First-principles data

At the r2SCAN level, Mg2Zn3Se4Te [Imm2] shows an average volume per atom of 25.3 Å³ per atom.
According to PBEsol, HfFeCoIn [F-43m] (on the lattice of TiFeCoIn) has an avg. NN distance r<sub>NN</sub> of 2.585 Å and a ⟨d<sub>NN</sub>⟩ (Hf site, 8-fold coordination) of 2.585 Å.
According to mBJ, tetragonal Al<sub>2</sub>GeS [No. 122] has an electron effective mass m* of 0.37 m₀.
At the HISS level, tetragonal In<sub>2</sub>AuNi<sub>5</sub> [No. 139] (remark: doubtful) shows an average volume per atom of 14.9 Å³ per atom.
According to PET-MAD-S 1.6 (machine-learned potential), orthorhombic MgSrSi [No. 62] has an average volume per atom of 25.4 Å³ per atom.
According to PBEsol, cubic SnCuRuSc [No. 216] has an average volume per atom of 16.0 Å³ per atom.
At the PBEsol+SOC level, hexagonal Ag<sub>2</sub>Ca [No. 191] shows a density of electronic states g(E) within roughly 0.2 eV on either side of the Fermi level of 0.369 states/eV per atom and a Fermi velocity averaged over the Fermi surface of 8.212 10⁵ m/s.
According to r2SCAN, tetragonal ZnPt<sub>4</sub>Fe [No. 123] (under biaxial strain of -1.5% in the (001) plane) (remark: doubtful) has an energy relative to the unstrained structure of 6.015 meV/atom.
At the HISS+SOC level, orthorhombic Sn<sub>2</sub>AlGaBa<sub>3</sub> [No. 44] shows a computed band gap of 0.00 eV.
According to HSE06, trigonal Hg<sub>3</sub>Cd<sub>5</sub>S<sub>8</sub> [No. 156] has a computed direct band gap of 1.245 eV.
According to PET-OMAD-S (machine-learned potential), rhombohedral Ge<sub>4</sub>SnSe<sub>2</sub>Te<sub>3</sub> [No. 160] has an elastic constant C<sub>11</sub> of 83.76 GPa, an elastic constant C<sub>12</sub> of 24.01 GPa, an elastic constant C<sub>13</sub> of 30.32 GPa, an elastic constant C<sub>33</sub> of 40.24 GPa and an elastic constant C<sub>44</sub> of -35.70 GPa.
According to PBEsol+SOC, tetragonal PdNi<sub>2</sub>Co [No. 123] has a net magnetic moment μ of 0.82 Bohr magnetons per atom.
According to HSE06, rhombohedral GaCrF<sub>6</sub> [No. 148] has a unit cell dimension a of 5.090 Å, a c-axis length of 13.17 Å, a density of 3.973 g/cm³ and an avg. NN distance r<sub>NN</sub> of 1.898 Å.
At the r2SCAN+D3(BJ) level, rhombohedral GaAuSTe [No. 160] shows a density of 7.293 g/cm³, an avg. NN distance r<sub>NN</sub> of 2.500 Å, a unit cell dimension a of 4.192 Å and a c-axis length of 19.13 Å.
According to r2SCAN, monoclinic Cd<sub>3</sub>Sn<sub>3</sub>S<sub>2</sub>Te<sub>4</sub> [No. 6] has a density of electronic states g(E) within roughly 0.4 eV on either side of the Fermi level of 0.144 states/eV per atom.
According to r2SCAN, tetragonal silicon dioxide [No. 141] (optimized from the anatase prototype) has an average volume per atom of 8.5 Å³ per atom. Experiment gives SiO2 (P3121) a volume of 12.62 Å³/atom (diffraction).
At the HSE06 level, rhombohedral Zn<sub>3</sub>Hg<sub>2</sub>Se<sub>4</sub>Te [No. 160] (at a pressure of 4 GPa) shows a unit cell dimension a of 4.131 Å, a c-axis length of 51.03 Å, a density of 6.876 g/cm³, an avg. NN distance r<sub>NN</sub> of 2.498 Å, a minimum first-shell distance around Hg of 2.591 Å and a maximum distance from Hg to its first-shell neighbors of 2.602 Å.
According to PET-OMat-S (machine-learned potential), tetragonal CoTaSi [No. 129] has an average volume per atom of 15.6 Å³ per atom.
At the r2SCAN level, TiCuPd [P6/mmm] shows a density of electronic states g(E) within roughly 0.4 eV on either side of the Fermi level of 0.957 states/eV per atom.
According to HSE06, hexagonal W<sub>2</sub>Se<sub>3</sub>Te [No. 187] has a computed direct band gap of 1.215 eV.
According to MS-B86bl, MgGe2 [I4/mmm] has an average volume per atom of 19.1 Å³ per atom.
According to vdW-DF-cx, MnFeZn4 [Immm] (+3.38% shear strain between [100] and [001]) has a density of electronic states g(E) within roughly 0.2 eV on either side of the Fermi level of 0.572 states/eV per atom, a DOS spin polarization near E<sub>F</sub> of -44.22 % and a largest on-site spin moment of 3.168 μ_B.
According to rVV10, NbReSe4 [Pm] has a compression modulus of 49 GPa.
According to rVV10, monoclinic C<sub>12</sub>H<sub>12</sub>S<sub>4</sub> [No. 14] (at a pressure of 1 GPa) (remark: doubtful: the cell isn't fully relaxed; without LO-TO splitting) has a highest Γ-point phonon frequency of 3033 cm^-1.